DFT results

## NiAuGe<sub>2</sub> (space group P-3m1)
r²SCAN results
elastic constant (C11): 170 GPa
elastic constant (C12): 103 GPa
elastic constant (C13): 98.1 GPa
elastic constant (C33): 218 GPa
elastic constant (C44): 43.2 GPa
elastic constant (C14): 9.2 GPa

## Sm<sub>2</sub>SiCl<sub>2</sub> (space group P-3m1)
r2SCAN+rVV10 results
formation energy: -1.86 eV/atom

## C<sub>20</sub>H<sub>28</sub>Ag<sub>2</sub>N<sub>4</sub>O<sub>10</sub>S<sub>2</sub> (space group P-1)
r2SCAN+rVV10 results
electrons per atom (filled shells, Ag 4d): 9.9
band centre from the valence band top (filled shells, Ag 4d): -2.21 eV
electrons per atom (filled shells, C 2p): 2.8
band centre from the valence band top (filled shells, C 2p): -5.47 eV
electrons per atom (filled shells, O 2p): 4.7
band centre from the valence band top (filled shells, O 2p): -4.33 eV

## Zn<sub>2</sub>(TeO<sub>3</sub>)Cl<sub>2</sub> (space group Pccn)
r2SCAN+rVV10 results
mean Bader basin volume (Zn): 10.8 Å³
mean Bader basin volume (Te): 20.0 Å³
mean Bader basin volume (Cl): 32.3 Å³
mean Bader basin volume (O): 14.0 Å³

## Rb<sub>2</sub>NiPu<sub>3</sub>O<sub>12</sub> (space group R-3m)
r²SCAN results
electron mass (in the ab plane): 5.8 m_e

## YHfZr<sub>2</sub>P<sub>4</sub> (space group P2/m)
r²SCAN results
colour CIELAB (L*): 65
colour CIELAB (a*): 2
colour CIELAB (b*): -3
colour CIELAB (C*): 4

## KTl2RuCl6 (space group Pmmn, orthorhombic)
r2SCAN+rVV10 results
volume: 29.5 Å³/atom

## Hf<sub>2</sub>ZrIr<sub>2</sub>CuAl<sub>3</sub> (space group Amm2)
r²SCAN results
colour CIELAB (L*): 79
colour CIELAB (a*): 2
colour CIELAB (b*): 1
colour CIELAB (C*): 2

## PrNiO<sub>3</sub> (space group R-3c)
r2SCAN+U results
volume: 11.2 Å³/atom
measured: PrNiO3 (Pnma): volume = 11.09 Å³/atom (diffraction)

## ReH<sub>2</sub>Br<sub>6</sub> (space group P2<sub>1</sub>/c)
r2SCAN+rVV10 results
magnetic moment: 0.00 μB/atom

## In<sub>11</sub>Sb<sub>3</sub>O<sub>24</sub> (space group P1)
r²SCAN results
bulk modulus: 174 GPa

## YNb<sub>2</sub>N<sub>4</sub> (space group Cmcm)
r²SCAN results
colour CIELAB (L*): 66
colour CIELAB (a*): -3
colour CIELAB (b*): 1
colour CIELAB (C*): 3

## BaYAgTeSe<sub>2</sub> (space group Cmcm)
r2SCAN+rVV10 results
remark: elastically unstable
density: 5.88 g/cm³

## Li<sub>8</sub>TiO<sub>6</sub> (space group P6<sub>3</sub>cm)
r²SCAN results
volume: 9.4 Å³/atom

## ZrNiSi<sub>2</sub> (space group Immm)
r²SCAN results
states at the Fermi level per eV per atom of its element (Zr 4d): 0.58
states at the Fermi level per eV per atom of its element (Ni 3d): 0.23
states at the Fermi level per eV per atom of its element (Si 3p): 0.11

## CdPa<sub>2</sub>NpO<sub>8</sub> (space group I-4m2)
r²SCAN results
distance to the next valence band of its spin: 0.00 eV